First-principles data

- ZnGeO₃ ilmenite: GGA-PBEsol compression modulus 185 GPa
- Bi₂CoTm₆ (No. 189): GGA-PBEsol compression modulus 66 GPa
- La₄Te₇ (No. 117): r2SCAN+rVV10 compression modulus 50 GPa
- Hg2Sb2O7 (Fd-3m): r2SCAN+rVV10 compression modulus 183 GPa
- SnMg₂Se₄ (No. 62): r2SCAN+rVV10 compression modulus 48 GPa
- BaTe₂O₆ (No. 63): r2SCAN+rVV10 compression modulus 93 GPa; vs experimental value: bulk modulus = 88 GPa (synchrotron X-ray diffraction in a diamond-anvil cell)
- ZnSc₄ (No. 139): r²SCAN compression modulus 63 GPa
- Ga2SbS4 (P4/nnc): r2SCAN+rVV10 compression modulus 30 GPa